Zn$_{4}$ZrY (#216)
functional: HSE
bulk modulus B$_{0}$: 84 GPa

TaTi$_{2}$LaO$_{8}$ (#119)
functional: PET-OMat-S+D3(BJ) (machine-learned potential)
bulk modulus B$_{0}$: 179 GPa

NiPdCaP$_{2}$ (#119), uniaxial [001] strain of +1.2%
functional: PBEsol+DMFT
largest long-lived d-shell local moment in the paramagnetic state: 0.103 Bohr magnetons
maximum short-time (τ = 0) d-shell moment: 0.973 Bohr magnetons
ratio of the quasiparticle effective mass to the band mass: 1.246

wurtzite MgTe (P63mc)
functional: PET-OMAD-S (machine-learned potential)
bulk modulus B$_{0}$: 36 GPa

Mg$_{2}$SbH (#129)
functional: WC
volume: 18.0 Å³/atom

germanium diselenide (#122), biaxial ε$_{∥}$ = -1.5%, (110) plane
functional: r2SCAN+D3(BJ)-ATM
relative permittivity ε$_{r}$ (electronic contribution, averaged over directions): 6.595
long-wavelength index of refraction (isotropic average): 2.568
measured: unstrained GeSe2 (phase not stated): refractive index = 3.32 (at 589 nm, greatest principal value)

Ga$_{3}$La (#59)
functional: PET-OMAD-S (machine-learned potential)
volume: 20.6 Å³/atom

TlHg$_{2}$LiTe$_{2}$Se$_{2}$ (#5)
functional: GGA-PBEsol
enthalpy of formation: -0.33 eV/atom

Mg2ZnIn (Cmmm)
functional: HSE
remark: doubtful: it includes the strain energy of another functional's geometry
enthalpy of formation: -0.05 eV/atom

4H hexagonal elemental silver, uniaxial [11-20] strain of -1.2%
functional: HSE
electronic density of states near the Fermi level (within about 0.2 eV): 0.240 states/eV per atom
average Fermi velocity: 14.85 10⁵ m/s
σ$_{uniaxial}$ (tensile > 0): -0.839 GPa

Bi$_{2}$SSeCl$_{2}$ (#8)
functional: HSE06+D3(BJ)
volume: 27.6 Å³/atom

KSeO2Cl (P21/m)
functional: GGA-PBEsol
lowest zone-center optical phonon frequency (negative if imaginary): 27.43 cm⁻¹
relative permittivity ε$_{r}$ (electronic contribution, averaged over directions): 4.003
long-wavelength index of refraction (isotropic average): 2.001

InAgSSe (#9)
functional: PET-OMAD-S (machine-learned potential)
volume: 25.5 Å³/atom

SnZrO$_{4}$ (#119), biaxial ε$_{∥}$ = +1.6%, (001) plane
functional: GGA-PBEsol
volume: 14.3 Å³/atom

hcp Ca (P63/mmc)
functional: HSE
remark: doubtful: it includes the strain energy of another functional's geometry
energy relative to fcc: 10.31 meV per atom

AlInTe$_{3}$ (#11), shear strain of +2.4% between the [010] and [001] directions
functional: HSE06+D3
calculated min. direct gap: 1.302 eV
elastic strain energy: 0.309 meV per atom
σ$_{shear}$: 0.117 GPa

Ag$_{5}$Pt (#187)
functional: r²SCAN
bulk resistivity × MFP, c direction: 16.54 10⁻¹⁶ Ω m²

ordered Al$_{1.5}$In$_{0.5}$S$_{3}$ (#8), biaxial ε$_{∥}$ = +2%, (001) plane
functional: GGA-PBEsol
static dielectric constant κ: 7.2

lanthanum oxyiodide (#129)
functional: PBEsol+D3
volume: 24.5 Å³/atom
measured: volume = 26.12 Å³/atom (diffraction)

Mo$_{2}$WS$_{4}$Te$_{2}$ (#8), uniaxial [010] strain of +1%
functional: rVV10
remark: without LO-TO splitting
ω$_{max}$(Γ): 401 cm⁻¹

L12 Pd$_{3}$Ti
functional: MEAM (force field)
volume: 14.9 Å³/atom
measured: volume = 13.94 Å³/atom (diffraction)

V5Pt (Cmmm)
functional: r²SCAN
electronic density of states near the Fermi level (within about 0.2 eV): 0.802 states/eV per atom
shear modulus (VRH average): 76.75 GPa
Hill Young's modulus E$_{H}$: 206.2 GPa
VRH Poisson's ratio: 0.343
longitudinal sound speed in the polycrystalline material: 5.897 km s⁻¹
S-wave velocity of the polycrystalline material: 2.880 km s⁻¹

AgYTe$_{2}$ (#12)
functional: PBEsol on HSE06 bands with spin–orbit coupling
ab-plane electron mobility μ$_{e}$ at T = 300 K: 45.63 cm²/Vs
μ$_{e}$,∥c (300 K): 11.90 cm²/Vs
Tr(μ$_{h}$)/3 at T = 300 K: 215.8 cm²/Vs
hole mobility in the ab plane at 300 K: 262.2 cm²/Vs
μ$_{h}$,c (300 K): 123.0 cm²/Vs

Os$_{2}$Ca$_{2}$Ge$_{2}$C (#12)
functional: r²SCAN
electronic density of states near the Fermi level (within about 0.2 eV): 0.327 states/eV per atom

ordered Zr$_{0.5}$Ti$_{0.5}$GeO$_{4}$ (#21)
functional: r2SCAN+D3(BJ)-ATM
volume: 11.6 Å³/atom

Pt2S2SeTe (P3m1)
functional: r2SCAN+rVV10
lowest zone-center optical phonon frequency (negative if imaginary): 31.83 cm⁻¹

LiNaKAs (#160)
functional: MACE-MPA-0 (machine-learned potential)
bulk modulus B$_{0}$: 15 GPa

Ca2TeH2 (I4/mmm)
functional: GGA-PBEsol
enthalpy of formation: -1.04 eV/atom

CuPd$_{2}$Fe (#123)
functional: PBEsol+SOC
magnetization M: 0.88 μB per atom

Sc$_{2}$MgGeO$_{6}$ (#148)
functional: r²SCAN
CBM effective mass: 1.75 m_0

VWSe$_{2}$Te$_{2}$ (#156)
functional: SCAN+rVV10
volume: 22.9 Å³/atom

InBi (P4/nmm)
functional: TM
remark: doubtful: it relaxed to a cell whose proportions differ from the given one's by over 8%
enthalpy of formation: -0.03 eV/atom